formula & symmetry & case & method & remark & computed energy gap [eV] & observed \\
\hline
Ba2V3O9 & P21 & -0.5% biaxial strain in the (001) plane & DFT-HSE06 & - & 2.86 & - \\
ordered Ge₀.₅Si₀.₅O₂ & Cmmm, orthorhombic & - & revPBE0 & - & 6.06 & - \\
La₂RuLi₃ & R-3m, rhombohedral & - & SCAN+rVV10 & - & 0.00 & - \\
AlGeO₃ & P-31m, trigonal & at 10 GPa & GW (G0W0@r²SCAN) & - & 7.01 & - \\
Ca3MgN & Pm-3m & on the lattice of Sr3MgN & DFT-HSE06 & - & 0.00 & - \\
Sr₂ScTaO₆ & P4/mmm, tetragonal & - & WC & - & 2.88 & - \\
AuCoP & P4/nmm & on the lattice of RhCoP & PBEsol+DMFT & - & 0.00 & - \\
Mg₂ZnCdPt₂O₈ & Imm2, orthorhombic & +0.5% uniaxial strain along [010] & DFT-HSE06 & - & 2.71 & - \\
AlB₄N₅ & R3m, rhombohedral & at 15 GPa & r²SCAN-L & - & 3.14 & - \\
Y₂In₂GaN₅ & R-3m, rhombohedral & -1.5% biaxial strain in the (10-10) plane & DFT-HSE06 & - & 2.44 & - \\
indium gallium zinc oxide (InGaZnO₄) & R3m, rhombohedral & at 2.5 GPa & evGW0@PBEsol & - & 3.35 & InGaZnO4 (R-3m) at ambient pressure: band gap = 3.5 eV (single crystal) \\
HgTeS₂ & C2/m, monoclinic & - & r²SCAN+D3(BJ) & - & 0.69 & - \\
Fe₇Pd & Im-3m, cubic & - & DFT-HSE06 & - & 0.00 & - \\
HfWRuC & P-6m2, hexagonal & - & DFT (LDA) & - & 0.00 & - \\
ordered Cd₀.₂₅Zn₀.₇₅Se & Pm, monoclinic & - & r²SCAN+D3(BJ)-ATM & - & 1.54 & Cd0.25Zn0.75Se (alloy, F-43m): band gap = 2.46 eV (film, 15 K, photoluminescence) \\
LaNiCuGa & R3m, rhombohedral & - & DFT-PBEsol & - & 0.00 & - \\
rubidium hexafluoroiridate(V) (RbIrF₆) & R-3m, rhombohedral & on the lattice of KIrF6 & DFT-HSE06 & - & 1.88 & - \\
Ba₂Sb & I4/mmm, tetragonal & -0.5% uniaxial strain along [110] & DFT-HSE06 & - & 0.00 & - \\
GaAl₂N₃ & P31m, trigonal & - & DD-r²SCANH & - & 5.61 & GaAl2N3 (alloy, P63mc): band gap = 4.87 eV (film, optical transmittance and reflectance) \\
Ti3NbC2N2 & P4mm & - & HISS & - & 0.00 & - \\
LiHfIrGe & F-43m & +4.5% shear strain between [001] and [110] & DFT-HSE06 & - & 1.75 & - \\
K₄CdAs₂ & R-3m, rhombohedral & at 6 GPa & HSE06@PBE & - & 1.68 & - \\
CaPAs & P2₁/m, monoclinic & - & BEEF-vdW & - & 0.00 & - \\
Ba2AgAuSb2 & Pc & +0.5% uniaxial strain along [100] & optPBE-vdW & - & 0.00 & - \\
ScPtAl & P-62m, hexagonal & on the lattice of ScPtGa & DFT-HSE06 & - & 0.00 & - \\
TiMg2 & P6/mmm & - & DFT (LDA) & - & 0.00 & - \\
Ta₃Pd₂ & I4/mmm, tetragonal & - & HSE12s & - & 0.00 & - \\
LuMn₂Sb₂ & P-3m1, trigonal & - & PBEsol+DMFT & - & 0.00 & - \\
ZrVI6 & P-31m & - & HSE06+D3(BJ) & not the ground state & 1.57 & - \\
Cd₃Zn₃S₄Se₂ & P3m1, trigonal & - & N12-SX & - & 2.32 & - \\
CsNaPdH₂ & I4mm, tetragonal & -1.5% biaxial strain in the (001) plane & HSE12s & - & 0.74 & - \\
Cd₂HgTe₃ & Imm2, orthorhombic & - & DFT-HSE06 & - & 0.94 & - \\